Debye temperature, by material and method

Ce2Ni7-type La2Ni7. Experiment gives 280 K (hexagonal Ce2Ni7 type, single crystal, calorimetric, relaxation calorimetry). Calculations give 320 K with r²SCAN.

SrHfO3 (Pnma). Experiment gives 490 K (orthorhombic perovskite, ceramic, from elastic constants, 91% dense, ultrasonic pulse-echo). Calculations give 492 K with r²SCAN.

TaPtSi (Pnma). Measurements give 318 K (polycrystal, calorimetric, low-temperature specific heat). Calculations give 292.7 K with PET-OMAD-S (machine-learned potential), 320.2 K with GGA-PBEsol and 317.8 K with r²SCAN.

Ti2Ni-type Hf2Rh. In the lab it is 178 K (calorimetric, annealed 2 h at 1300 C). Calculations give 246 K with r²SCAN.

CsCl (Pm-3m). Measurements give 175 K, 159 K (from elastic constants) and 168 K (CsCl structure, 0 K, from elastic constants, low-temperature limit). Calculations give 161.4 K with PBE+D3(BJ), 243.7 K with PET-MAD-S 1.6 (machine-learned potential) and 187.2 K with LDA.

CsCl-type TlBr. Experiment gives 114 K (from elastic constants). Calculations give 137 K with LDA, 105 K with GGA-PBE and 110 K with HSE.

1T-TiS2 (P-3m1). In the lab it is 234 K (calorimetric, from T^3 term below 7 K, low-temperature heat capacity). Calculations give 379 K with r2SCAN+rVV10.

β-ErH2 (Fm-3m). Measurements give 381 K. Calculations give 403 K with r²SCAN.

Co2Al5 (P63/mmc). In the lab it is 601 K (single crystal, calorimetric, relaxation calorimetry). Calculations give 634 K with LDA, 639 K with r²SCAN and 643 K with HSE.

Ba4Au3Ge20 (Pm-3n). Measurements give 235 K (type-I clathrate, diffraction, single-crystal XRD ADPs) and 251 K (type-I clathrate, diffraction, powder XRD ADPs). Calculations give 213 K with GGA-PBE, 148 K with vdW-DF2 and 245 K with r²SCAN.

miassite (Rh17S15). Measurements give 456 K (cubic Pm-3m, single crystal, calorimetric, low-temperature heat capacity) and 424 K (calorimetric). Calculations give 429 K with r²SCAN.

MnP-type WP (Pnma). In the lab it is 472 K (single crystal, calorimetric, low-temperature specific heat). Calculations give 440 K with r²SCAN, 458.5 K with HSE and 444.4 K with GGA-PBEsol.

ThS (Fm-3m). Experiment gives 233 K (average mass model, X-ray diffraction). Calculations give 244 K with r²SCAN.

rock-salt ThC (Fm-3m). In the lab it is 262 K (calorimetric, heat capacity). Calculations give 330.7 K with GGA-PBEsol, 307.1 K with MACE-MPA-0 (machine-learned potential) and 335 K with r²SCAN.

Rh7Bi4S4 (C2/m). Experiment gives 196 K (monoclinic, single crystal, calorimetric, low-temperature specific heat). Calculations give 229 K with r²SCAN.

half-Heusler MgPdSb. Experiment gives 282 K (polycrystal, calorimetric, low-temperature heat capacity). Calculations give 247.9 K with PET-OMAD-S (machine-learned potential), 268.4 K with GGA-PBEsol and 265 K with r²SCAN.